Computed values

Formula	Symmetry	Case	expt.	Functional	Result
monoclinic FeSc6Sb	P2_1/m	-	-	DFT (PBE)	density 4.08 g/cm³; energy above competing phases 23 meV/atom; cohesive energy 4.37 eV/atom; states at Fermi level 0.89 per eV per atom
LaRu4P12	Im-3	-	-	r2SCAN meta-GGA	formation energy -0.77 eV per atom
tetragonal CrMnCsSe2	P4_2/mmc	transition: Néel	-	r²SCAN fit to orders, Monte Carlo	Néel temperature by the fit to orders 532 K
monoclinic Bi3KO4F2	Cm	-	-	G0W0 with spin-orbit coupling	calculated band gap 3.57 eV
orthorhombic PbRb2O3	Cmc2_1	-	-	HSE06 hybrid DFT	formation energy -1.15 eV per atom
rhombohedral Ag3PS3	R3m	-	-	r²SCAN+D4	volume 20.3 Å³ per atom
Ti2VC3	P-3m1	-	-	r2SCAN meta-GGA	volume 9.7 Å³ per atom
Rb2NiSb2	Cmcm	-	-	r2SCAN meta-GGA	formation energy -0.43 eV per atom
tetragonal SiC2N4	P-4n2	-	-	DFT (PBE)	formation energy -0.16 eV per atom
monoclinic Bi3PbRh2	Pm	-	-	r2SCAN meta-GGA	calculated band gap 0.00 eV
monoclinic BiNa3O4	P2/c	-	volume 13.08 Å³/atom (diffraction)	DFT (PBE)	volume 13.7 Å³ per atom
tetragonal AuKH2	I4/mcm	-	-	PBEsol, on the structure from r²SCAN+rVV10, of the electrons alone	refractive index in PBEsol 2.454; birefringence in PBEsol 0.266
orthorhombic ReCsON2	Pbcm	-	-	r2SCAN meta-GGA	shear modulus 12 GPa; Young's modulus 31 GPa
Cu2FeSnS4	I-42m	-	-	r2SCAN meta-GGA	magnetic moment 0.00 μB per atom
tetragonal RbBF4	I4_1/amd	-	-	r2SCAN meta-GGA	energy above competing phases -295 meV/atom
rhombohedral MnNiO2	R-3m	-	-	r²SCAN+U	magnetic moment 0.00 μB per atom